Calculated properties

crystal, symmetry, case, theory, remark, top zone-centre optical mode [1/cm], experimental value
In3Ga2B2As7, R3m, -, GGA-PBEsol, without LO-TO splitting, 625, -
Mo2NiPt, #47, -, r²SCAN, without LO-TO splitting, 261, -
cubic BaFeO3, #221, 6 GPa, PBEsol+U, without LO-TO splitting, 491, -
KCoO2, P4/nmm, -, HSE, not the ground state; without LO-TO splitting, 811, -
PbGe7, I-42m, -, r²SCAN, without LO-TO splitting, 280, -
AsLaRu2Si, #107, -, PET-MAD-S 1.6 (machine-learned potential), without LO-TO splitting, 328, -
In3Ga3As2P4, Pmm2, -, PET-OMAD-S (machine-learned potential), without LO-TO splitting, 345, -
CLaRh2Si2, #139, -, MACE-MPA-0 (machine-learned potential), without LO-TO splitting, 923, -
ZrMo2O8, Pmn21, -, GGA-PBEsol, without LO-TO splitting, 998, -
CoCuPt2, #123, -, HSE12s, without LO-TO splitting, 230, -
Hf2N, #164, -, PET-OMat-S (machine-learned potential), without LO-TO splitting, 482, -
CuScSe3Zn, #8, in the unit cell of CuZnGaSe3, r²SCAN, without LO-TO splitting, 319, -
HfLa4, #166, 2 GPa, r²SCAN, without LO-TO splitting, 104, -
Ti2VMo2, R-3m, -, MACE-MPA-0 (machine-learned potential), without LO-TO splitting, 247, -
MgS2Sc, #166, -, HSE, without LO-TO splitting, 314, -
SrNbNO2, P4mm, -, PET-OMAD-S (machine-learned potential), without LO-TO splitting, 769, -
Li4SrSb2, R-3m, -, GGA-PBEsol, without LO-TO splitting, 391, -
h-BN, #194, -, r2SCAN+rVV10, without LO-TO splitting, 1362, "highest zone-centre phonon = 1370 cm⁻¹ (hexagonal, Lorentz oscillator parameters from literature infrared data)"
Hf2WPd, P4/mmm, "+4.5% uniaxial strain along [110], other dimensions held", PET-OMat-S (machine-learned potential), without LO-TO splitting, 161, -
AlHfTi6, #187, -, GGA-PBEsol, without LO-TO splitting, 285, -
antifluorite Li2Te, Fm-3m, -1.5% biaxial strain in the (001) plane, rev-vdW-DF2, without LO-TO splitting, 327, -
fluorite-type CrO2, #225, -, LDA, without LO-TO splitting, 627, CrO2 (P42/mnm): highest zone-centre phonon = 682 cm⁻¹ (polarized Raman spectroscopy)
CoFe2, #139, 12 GPa, MEAM (force field), without LO-TO splitting, 315, -
La2O5Te2Zr2, #139, 6 GPa, HSE, without LO-TO splitting, 866, -